Calculated properties

PBEsol gives Ni$_3$Si in Pm-3m, No. 221 (at p = 5 GPa) a lattice constant a of 3.438 Å, a volumetric mass density of 8.343 g/cm3, an average nearest-neighbor distance ⟨d$_{NN}$⟩ of 2.431 Å, a shortest bond length from Si to its first coordination sphere of 2.431 Å, a longest Si–X distance (X = first-shell neighbor) of 2.431 Å and a ΔV/V of -1.981 %. As measured, Ni3Si (Pm-3m) at ambient pressure has a density of 7.87 g/cm³. As measured, Ni3Si (L1_2, Pm-3m) at ambient pressure has a = 3.5 Å.
PBE gives BaCaRe$_2$H$_{18}$ in P-3m1, No. 164 (uniaxially strained by +2.4% along [0001]) a lattice constant a of 5.010 Å, a c-axis lattice parameter of 9.496 Å, a volumetric mass density of 4.568 g/cm3, an average nearest-neighbor distance ⟨d$_{NN}$⟩ of 1.785 Å, a shortest bond length from H to its first coordination sphere of 1.673 Å and a longest H–X distance (X = first-shell neighbor) of 2.069 Å.
PBE predicts that ZrGeSi in Fdd2, No. 43 (at p = 1.5 GPa) has a lattice constant a of 5.171 Å, a b-axis length of 9.073 Å, a c-axis lattice parameter of 8.808 Å, a volumetric mass density of 6.170 g/cm3, an average nearest-neighbor distance ⟨d$_{NN}$⟩ of 2.695 Å and a ⟨d⟩ from the Zr site to its 10 NNs of 2.869 Å.
PBEsol predicts that VAlO3 in R32 (+1% biaxial strain in the (0001) plane) has a lattice constant a of 4.967 Å, a c-axis lattice parameter of 13.07 Å, a volumetric mass density of 4.490 g/cm3, an average nearest-neighbor distance ⟨d$_{NN}$⟩ of 1.925 Å, a shortest bond length from V to its first coordination sphere of 1.967 Å and a longest V–X distance (X = first-shell neighbor) of 2.067 Å.
PBEsol predicts that a sheet of Sn$_2$PtSSe$_5$ has a lattice constant a of 3.741 Å, a b-axis length of 19.32 Å, an average nearest-neighbor distance ⟨d$_{NN}$⟩ of 2.552 Å, a distance between the outermost atomic planes of 3.226 Å, a shortest bond length from Pt to its first coordination sphere of 2.416 Å and a longest Pt–X distance (X = first-shell neighbor) of 2.510 Å.
r2SCAN predicts that ScNbO$_4$ in I4$_1$/a, No. 88 (at p = 5 GPa) has a lattice constant a of 4.967 Å, a c-axis lattice parameter of 10.36 Å, a volumetric mass density of 5.244 g/cm3, an average nearest-neighbor distance ⟨d$_{NN}$⟩ of 1.927 Å and a ⟨d⟩ from the Sc site to its 8 NNs of 2.207 Å.
r2SCAN gives GeO$_2$ in Pccn, No. 56 a lattice constant a of 4.973 Å, a b-axis length of 8.776 Å, a c-axis lattice parameter of 8.834 Å, a volumetric mass density of 3.605 g/cm3, an average nearest-neighbor distance ⟨d$_{NN}$⟩ of 1.727 Å and a d$_{min}$(Ge–any atom) of 1.715 Å. Experiment gives GeO2 (tetragonal, P42/mnm) a density of 6.24 g/cm³.
PBE gives Cu2Co2AsSb in P4mm a lattice constant a of 3.865 Å, a c-axis lattice parameter of 5.853 Å, a volumetric mass density of 8.389 g/cm3, an average nearest-neighbor distance ⟨d$_{NN}$⟩ of 2.478 Å, a shortest bond length from Cu to its first coordination sphere of 2.531 Å and a longest Cu–X distance (X = first-shell neighbor) of 2.740 Å.
PBE gives Hf2MoMnAl2 in Amm2 (+1% biaxial strain in the (010) plane) a lattice constant a of 8.698 Å, a b-axis length of 5.210 Å, a c-axis lattice parameter of 8.996 Å, a volumetric mass density of 9.154 g/cm3, an average nearest-neighbor distance ⟨d$_{NN}$⟩ of 2.710 Å and a shortest bond length from Mo to its first coordination sphere of 2.523 Å.
PBEsol predicts that CaMnBi$_2$ in P4/nmm, No. 129 (-3% equibiaxial strain in (110)) has a lattice constant a of 4.419 Å, a c-axis lattice parameter of 10.21 Å, a volumetric mass density of 8.550 g/cm3, an average nearest-neighbor distance ⟨d$_{NN}$⟩ of 2.939 Å, a shortest bond length from Mn to its first coordination sphere of 2.756 Å and a longest Mn–X distance (X = first-shell neighbor) of 2.756 Å. In the lab, unstrained CaMnBi2 (P4/nmm) shows a = 4.498, c = 11.069 Å (295 K, neutron powder diffraction).
r2SCAN gives ZrSiC$_2$ in R3m, No. 160 a lattice constant a of 3.308 Å, a c-axis lattice parameter of 16.90 Å, a volumetric mass density of 4.457 g/cm3, an average nearest-neighbor distance ⟨d$_{NN}$⟩ of 1.973 Å, a shortest bond length from Zr to its first coordination sphere of 2.118 Å and a longest Zr–X distance (X = first-shell neighbor) of 2.255 Å.
PBE predicts that Nb$_4$C$_2$PS in P-6m2, No. 187 has a lattice constant a of 3.303 Å, a c-axis lattice parameter of 11.64 Å, a volumetric mass density of 6.928 g/cm3, an average nearest-neighbor distance ⟨d$_{NN}$⟩ of 2.312 Å, a shortest bond length from S to its first coordination sphere of 2.627 Å and a longest S–X distance (X = first-shell neighbor) of 2.627 Å.
PBE+U gives Tb$_2$Tl$_2$V$_2$O$_7$ in P-3m1, No. 164 a lattice constant a of 5.921 Å and a c-axis lattice parameter of 7.365 Å.
PBE+U predicts that Sr4Mg3CoF16 in Cm has a lattice constant a of 18.64 Å, a b-axis length of 3.993 Å, a c-axis lattice parameter of 11.43 Å and a cell angle beta (conventional cell) of 127.7 degrees.
PBE gives a sheet of Sb2SeTe2 a lattice constant a of 4.232 Å, an average nearest-neighbor distance ⟨d$_{NN}$⟩ of 3.008 Å and a distance between the outermost atomic planes of 7.095 Å.
PBE+D3(BJ) predicts that V$_2$SSe$_2$ in P-3m1, No. 164 (at p = 0.5 GPa) has a lattice constant a of 3.619 Å, a c-axis lattice parameter of 9.684 Å, a volumetric mass density of 4.413 g/cm3, an average nearest-neighbor distance ⟨d$_{NN}$⟩ of 2.269 Å, a shortest bond length from V to its first coordination sphere of 2.163 Å and a longest V–X distance (X = first-shell neighbor) of 2.428 Å.